1. 2H epsilon-GaSe, gap: HSE06, wavelength: 589, thickness: 500: r²SCAN with spin-orbit coupling, by independent particles and with the shift to HSE06's gap difference in optical absorption threshold between polarizations including spin-orbit interaction 1.18 eV, absorption coefficient at 589 nm with SOC 1.03 per μm, maximum theoretical photovoltaic efficiency of a 500 nm thick absorber layer including spin-orbit coupling 18.1 %, IPA optical dielectric constant including spin-orbit interaction 7.11
2. Mo8O15N (space group P1): DFT (r2SCAN) lightness L* 52, b* component in CIE L*a*b* color space 0.0, lowest plasma energy Ep over electric-field directions 1.88 eV, ratio of the second-largest to the largest principal plasma energy 0.89
3. MnB (space group Cmcm): DFT (r2SCAN) largest atom-resolved magnetic moment 2.16 μ_B, μ_0M_s 1.46 T, modulus of the electron spin polarization P(EF) 8 %, energy gain of the FM state over the most stable alternative spin configuration 5 meV per magnetic atom [experimental value: saturation moment per atom = 0.77 μB (10 K, vibrating-sample magnetometry)]
4. SrLa2O2(O2)2 (space group C2/m): hybrid DFT (HSE06) computed bandgap energy 4.95 eV
5. WPbO₄-III, temperature: 300: DFT (r2SCAN) c-axis phonon thermal conductivity κph at T = 300 K (Boltzmann transport equation, r²SCAN meta-GGA) 0.79 W/m·K
6. RhAsSe (space group Pbca): hybrid DFT (HSE06) computed min. direct gap 1.60 eV
7. CoZn3 (space group P63/mmc): DFT (r2SCAN) crystallographic density Dx 8.27 g/cm3, E_compound − E_competing phases 58 meV/atom, atomization energy per atom 2.29 eV per atom, DOS(EF) 0.40 per eV per atom
8. Si₈Sb₆As₈Te₉ (space group P312): hybrid DFT (HSE06) computed min. direct gap 0.87 eV
9. Pd₄Tb₃As₄ (space group Immm): DFT (r2SCAN) formation energy per atom -1.15 eV per atom
10. Ac2Te3S2 (space group Cmcm): DFT (r2SCAN) signed spin polarisation of the current (majority +, minority −) 0.00 %, smallest principal plasma frequency 0.13 eV, maximum plasma frequency over all directions 7.23 eV, ρλ product 22.9 10⁻¹⁶ Ω m², resistivity–mean free path product along the most favorable axis 15.1 10⁻¹⁶ Ω m², square root of the Fermi-surface average of v_F² 15.24 10⁵ m/s
11. 3R-InAgO₂: a model fitted to full electron-phonon transport (PBEsol, on bands fitted to HSE06's) n-type PF_max (averaged over directions, model fitted to full electron-phonon matrix elements) 7.4 μW/(cm K²)
12. NiGeO₃ (space group P2₁/c), compare: mixture: LDA against the same mixture relaxed again LDA decomposition energy (compound minus competing-phase mixture) 85 meV/atom
13. V₂FeMgO₇ (space group Cc): r²SCAN+U compression modulus 61 GPa
14. TiAlCsO₄ (110) surface (space group F4̄3m): DFT (r2SCAN) surface energy 0.94 J/m^2
15. BeIrSbTe2 (space group Pca21): hybrid DFT (HSE06) computed min. direct gap 1.68 eV
16. Al₃MgNOF₁₂ (201̄) surface (space group Cm): r²SCAN+rVV10 (remark: may be polar) surface energy 0.78 J/m^2
17. Ni₈Fe (space group I4/mmm): DFT (r2SCAN) compression modulus 219 GPa
18. ZrBa₄O₆ (space group R3̄c): r²SCAN with independent particles and HSE06's gap, where absorption reaches 1 per μm absorption onset (α = 1 μm⁻¹) 4.79 eV
19. Mn₉CoZn₂N₁₂ (011̄1) surface (space group P3m1): DFT (r2SCAN) surface energy 1.23 J/m^2
20. Ir₂HfMg (space group Fm3̄m): Meep, on r²SCAN wire-grid polarizer extinction ratio at 365 nm 21.5 dB, 365 nm transmittance as a wire-grid polarizer 67 %
21. RhZrY (101) surface (space group Pnma): DFT-PBEsol E_vac − EF 3.23 eV
22. GeBr₄ (space group P2₁/c): hybrid DFT (HSE06) computed bandgap energy 4.21 eV
23. GaAu (space group Pnma): DFT-PBEsol formation energy per atom -0.25 eV per atom
24. Fe₂BaSe₃ (space group Pmc2₁): DFT (r2SCAN) crystallographic density Dx 5.29 g/cm3, E_compound − E_competing phases -22 meV/atom, atomization energy per atom 4.26 eV per atom